First-principles data

Q: What does r2SCAN+rVV10 give for monoclinic RuMnTe<sub>4</sub> (P2/m, #10)?
A: The D(E) averaged from about 0.2 eV below to about 0.2 eV above E<sub>F</sub> is 0.602 states/eV per atom, the spin polarization P close to the Fermi level is -10.80 % and the maximum spin magnetic moment on a single atom is 3.652 μ_B.

Q: What does HSE06 give for hexagonal LiBeAs (P6<sub>3</sub>/mmc, #194)?
A: The D(E) averaged from about 0.2 eV below to about 0.2 eV above E<sub>F</sub> is 0.049 states/eV per atom.

Task: estimate the mBEEF result for V4N2AsSb (P-6m2) (on the lattice of Ti4N2AsSb).
Answer: D(E) averaged from about 0.2 eV below to about 0.2 eV above E<sub>F</sub> 0.963 states/eV per atom

Task: estimate the r2SCAN+D3(BJ) result for In3Te4 (R-3m) (-0.75% uniaxial strain along [1-100]).
Answer: D(E) averaged from about 0.2 eV below to about 0.2 eV above E<sub>F</sub> 0.201 states/eV per atom, E<sub>strain</sub> 0.284 meV atom⁻¹ and uniaxial stress (tension positive) -0.452 GPa

Q: What does PBEsol give for ZrGe (Cmcm)?
A: The D(E) averaged from about 0.2 eV below to about 0.2 eV above E<sub>F</sub> is 0.323 states/eV per atom, the mean Fermi speed is 4.084 10⁵ m/s, the free-carrier plasma energy averaged over all directions is 3.317 eV, the (ρλ)_avg over directions is 25.18 10⁻¹⁶ Ω m² and the ΔE relative to Fm-3m is -85.35 meV atom⁻¹.

Q: What does WC give for PbO2 (I41/amd) (+1.5% biaxial strain in the (100) plane)?
A: The D(E) averaged from about 0.2 eV below to about 0.2 eV above E<sub>F</sub> is 0.636 states/eV per atom.

Task: estimate the LDA result for tetragonal SrFeCoSi<sub>2</sub> (I-4m2, #119) (biaxially strained by +1.5% in the (001) plane).
Answer: D(E) averaged from about 0.2 eV below to about 0.2 eV above E<sub>F</sub> 0.571 states/eV per atom

Task: estimate the MS-PBEl result for rhombohedral GaB (R3m, #160).
Answer: D(E) averaged from about 0.2 eV below to about 0.2 eV above E<sub>F</sub> 0.231 states/eV per atom and mean Fermi speed 11.71 10⁵ m/s

Q: What does PBEsol give for rhombohedral InBP<sub>2</sub> (R3m, #160) (under uniaxial strain of +1.2% in the [1-100] direction)?
A: The D(E) averaged from about 0.2 eV below to about 0.2 eV above E<sub>F</sub> is 0.090 states/eV per atom, the E<sub>strain</sub> is 0.643 meV atom⁻¹ and the uniaxial stress (tension positive) is 1.040 GPa.

Task: estimate the optB88-vdW result for rhombohedral Pb<sub>3</sub>SiGe<sub>4</sub> (R3m, #160).
Answer: D(E) averaged from about 0.2 eV below to about 0.2 eV above E<sub>F</sub> 0.319 states/eV per atom

Task: estimate the rVV10 result for rhombohedral Y<sub>2</sub>RuNi<sub>3</sub> (R-3m, #166).
Answer: D(E) averaged from about 0.2 eV below to about 0.2 eV above E<sub>F</sub> 0.969 states/eV per atom

Task: estimate the HSE06 result for monoclinic Sn<sub>7</sub>C (Pm, #6).
Answer: D(E) averaged from about 0.2 eV below to about 0.2 eV above E<sub>F</sub> 0.136 states/eV per atom

Q: What does LDA give for cubic InSnBi (F-43m, #216) (using the AgSnBi cell parameters)?
A: The D(E) averaged from about 0.2 eV below to about 0.2 eV above E<sub>F</sub> is 0.563 states/eV per atom and the mean Fermi speed is 11.24 10⁵ m/s.

Task: estimate the rev-vdW-DF2 result for orthorhombic HfVC (Fmmm, #69).
Answer: D(E) averaged from about 0.2 eV below to about 0.2 eV above E<sub>F</sub> 0.636 states/eV per atom

Task: estimate the rVV10 result for TiSn2Se6 (C2/m) (-3.6% uniaxial strain along [010]).
Answer: D(E) averaged from about 0.2 eV below to about 0.2 eV above E<sub>F</sub> 0.363 states/eV per atom, E<sub>strain</sub> 5.995 meV atom⁻¹ and uniaxial stress (tension positive) -2.105 GPa

Task: estimate the HSE06 result for Pt2Si (I4/mmm) (-1% uniaxial strain along [001]).
Answer: D(E) averaged from about 0.2 eV below to about 0.2 eV above E<sub>F</sub> 0.212 states/eV per atom, mean Fermi speed 12.04 10⁵ m/s, E<sub>strain</sub> 1.090 meV atom⁻¹ and uniaxial stress (tension positive) -1.946 GPa

Q: What does r²SCAN give for hexagonal MgCo<sub>5</sub> (P-62m, #189) (remark: doubtful: it relaxed to a cell whose proportions differ from the given one's by over 8%)?
A: The D(E) averaged from about 0.2 eV below to about 0.2 eV above E<sub>F</sub> is 0.849 states/eV per atom, the spin polarization P close to the Fermi level is -70.29 % and the maximum spin magnetic moment on a single atom is 1.975 μ_B.

Task: estimate the HISS result for T′-phase lanthanum cuprate (biaxially strained by +2% in the (110) plane).
Answer: D(E) averaged from about 0.2 eV below to about 0.2 eV above E<sub>F</sub> 0.082 states/eV per atom, E<sub>strain</sub> 10.72 meV atom⁻¹ and mean in-plane stress σ<sub>∥</sub> (positive = tensile) 5.872 GPa

Task: estimate the AM05 result for tetragonal Nb<sub>4</sub>CuSn (I422, #97) (using the Nb<sub>4</sub>CuGa cell parameters).
Answer: D(E) averaged from about 0.2 eV below to about 0.2 eV above E<sub>F</sub> 0.732 states/eV per atom

Task: estimate the HSEsol result for tetragonal PdNiSn<sub>4</sub> (P4/mmm, #123) (P = 6 GPa).
Answer: D(E) averaged from about 0.2 eV below to about 0.2 eV above E<sub>F</sub> 0.289 states/eV per atom

Q: What does r²SCAN give for Ir (iridium) (+1.6% uniaxial deformation along [110], cell otherwise fixed)?
A: The D(E) averaged from about 0.2 eV below to about 0.2 eV above E<sub>F</sub> is 0.904 states/eV per atom, the mean Fermi speed is 7.956 10⁵ m/s, the free-carrier plasma energy averaged over all directions is 10.66 eV, the (ρλ)_avg over directions is 3.745 10⁻¹⁶ Ω m², the E<sub>strain</sub> is 7.753 meV atom⁻¹ and the uniaxial stress (tension positive) is 10.62 GPa.
As measured, Ir (Fm-3m) has a product of resistivity and mean free path of 3.8 10⁻¹⁶ Ω m² (film, 295 K, by Fuchs' model, Fuchs-Sondheimer fit of resistivity against thickness).

Task: estimate the r²SCAN result for D022 MoNi<sub>3</sub>.
Answer: D(E) averaged from about 0.2 eV below to about 0.2 eV above E<sub>F</sub> 0.714 states/eV per atom, mean Fermi speed 3.228 10⁵ m/s, free-carrier plasma energy averaged over all directions 4.551 eV, in-plane Drude plasma frequency 5.277 eV, c-axis Drude plasma frequency 2.540 eV and (ρλ)_avg over directions 8.735 10⁻¹⁶ Ω m²

Task: estimate the vdW-DF-cx result for tetragonal ordered Sn<sub>0.1</sub>Ge<sub>0.9</sub> (I-4m2, #119).
Answer: D(E) averaged from about 0.2 eV below to about 0.2 eV above E<sub>F</sub> 0.053 states/eV per atom

Task: estimate the r2SCAN+SOC result for rhombohedral Ba<sub>2</sub>Rh<sub>2</sub>Zn (R-3m, #166) (biaxially strained by -2.4% in the (0001) plane).
Answer: D(E) averaged from about 0.2 eV below to about 0.2 eV above E<sub>F</sub> 0.951 states/eV per atom